DFT results

[r2SCAN] KLa2FeO6 (space group R-3): largest spin moment on one atom = 2.427 μB
[r2SCAN] AuGa₆La (space group P4/mmm, #123), under biaxial strain of +1% in the (100) plane: lattice constant c = 7.787 Å, density = 7.895 g/cm³, mean distance to the nearest neighbour = 2.660 Å, shortest distance from Au to its first shell of neighbours = 2.630 Å, longest distance from Au to its first shell of neighbours = 2.658 Å, strain normal to the (100) plane = -1.230 %
[PBEsol] Al₃CuRh₂ (space group P3̄m1, #164): energy of formation = -0.77 eV per atom
[HSE06] CoGaHfMg (space group F4̄3m, #216) (remark: doubtful: a missing or small moment may come from starting with too little spin, or none; without LO-TO splitting): top optical phonon = 291 cm⁻¹
[r2SCAN] HMo₂ (space group I4₁/amd, #141) (remark: doubtful): resistivity from phonons at 300 K (in the basal plane) = 83.61 μΩ cm, resistivity from phonons at 300 K (along c) = 98.60 μΩ cm, electron-phonon coupling constant λ = 2.131, electrons' mean free path at 300 K = 1.202 nm
[r2SCAN] ordered Al₀.₅Ga₀.₅N (space group R3m, #160), under biaxial strain of -0.8% in the (0001) plane: lattice constant a = 3.110 Å, lattice constant c = 30.83 Å, density = 4.811 g/cm³, mean distance to the nearest neighbour = 1.901 Å, shortest distance from N to its first shell of neighbours = 1.881 Å, longest distance from N to its first shell of neighbours = 1.956 Å
[PET-OMAD-S (machine-learned potential)] Al₆CuTi (space group P4/mmm, #123): energy of formation = -0.20 eV per atom
[WC] Al₄As₃N (space group Amm2, #38): density of states within about 0.2 eV of the Fermi level = 0.129 states/eV per atom
[r2SCAN] Cu₂GeHgS₃Te (space group Cm, #8): energy of formation = -0.31 eV per atom
[PET-OMAD-S+D3(BJ) (machine-learned potential)] C40 chromium disilicide (space group P6₂22, #180), -1.2% uniaxial strain parallel to [0001]: energy relative to the unstrained cell = 1.893 meV/atom, uniaxial stress, positive in tension = -4.504 GPa
[PBEsol] tin sesquioxide (Sn₂O₃) (space group P2₁/c, #14): volume = 13.9 Å³ per atom
[MS2] Cd₂CuGaS₄ (space group I4̄, #82), with the lattice vectors of CuHg₂GaS₄: computed smallest direct gap = 0.739 eV
[PET-MAD-S 1.6 (machine-learned potential)] HfPtSi (space group F4̄3m, #216) (remark: without LO-TO splitting): top optical phonon = 280 cm⁻¹
[r2SCAN] ordered Cd₀.₅Hg₀.₅Te (space group R3m, #160): lattice constant a = 4.645 Å, lattice constant c = 45.44 Å, density = 6.668 g/cm³, mean distance to the nearest neighbour = 2.841 Å
[OFR2] Ag₂CuZn (space group P4mm, #99), with the lattice vectors of Ir₂CuZn (remark: doubtful): mean Fermi velocity = 10.67 10⁵ m/s
[LDA] rutile GeO2 (space group P42/mnm): static permittivity = 13.3 [observed: static permittivity = 14.5 (single crystal, in the basal plane, infrared reflectance)]
[PBEsol] Bi₃In₄Ni₄Sb (space group P4̄3m, #215): bulk modulus = 86 GPa
[HSE06+D3(BJ)] ordered PtS₀.₇₅Se₁.₂₅ (space group P3m1, #156) (remark: doubtful: it relaxed to a cell whose proportions differ from the given one's by over 8%): volume = 18.2 Å³ per atom
[TM] Cr₂V (space group I4/mmm, #139): density of states within about 0.2 eV of the Fermi level = 0.510 states/eV per atom, mean Fermi velocity = 5.296 10⁵ m/s
[HSE06] GeTi (space group Immm, #71): density of states within about 0.2 eV of the Fermi level = 0.372 states/eV per atom
[HSE06] Ag₃BiMg₂O₆ (space group C2/m, #12): computed band gap = 1.56 eV
[HSE06] As₃Ga₆P₂Sb (space group P4̄m2, #115): computed band gap = 1.26 eV
[PBEsol] yttrium nitride (YN) (space group P6₃/mmc, #194), [11̄00], [112̄0] shear strain component = +3%: computed band gap = 0.61 eV [observed: unstrained YN (Fm-3m): band gap = 1.5 eV]
[r2SCAN] RuRhPtAl3 (space group Amm2), +3% biaxial strain in the (001) plane: volume = 14.0 Å³ per atom
[HSE06] calcium peroxide (CaO₂) (space group Immm, #71), external pressure of 5 GPa: computed smallest direct gap = 4.659 eV
[r2SCAN] Ag3AsO4 (space group R3c) (remark: without LO-TO splitting): top optical phonon = 785 cm⁻¹
[vdW-DF] BiSbSTeSe (space group Cm), +1% biaxial strain in the (100) plane: energy relative to the unstrained cell = 1.265 meV/atom, mean in-plane stress, positive in tension = 0.563 GPa
[MS-PBEl] fluorite-type lanthanum dihydride, under biaxial strain of +1% in the (110) plane: volume = 15.4 Å³ per atom [observed: unstrained LaH2 (Fm-3m): volume = 15.09 Å³/atom (diffraction)]
[r2SCAN] CoMo₃Rh₂ (space group P6̄m2, #187): density = 10.85 g/cm³, mean distance to the nearest neighbour = 2.674 Å, lattice constant a = 2.731 Å, lattice constant c = 13.09 Å, mean distance from the Co site to its 12 nearest neighbours = 2.676 Å
[PET-OMAD-S (machine-learned potential)] Y6In2O (space group Fm-3m): longitudinal speed of sound in a polycrystal = 4.343 km/s, transverse speed of sound in a polycrystal = 2.459 km/s, elastic Debye temperature = 280.9 K
[SCAN] ordered In₀.₅Ga₀.₂₅Al₀.₂₅Sb (space group I4̄, #82) (remark: doubtful: the gap is so narrow that the bands may be inverted): mean electron mass = 0.01 electron masses
[PBEsol] ordered Sn₀.₂₅Ge₀.₇₅S₂ (space group P1, #1) (remark: doubtful: two programs disagree under PBEsol): hole mass (harmonic mean over directions) = 1.329 m_e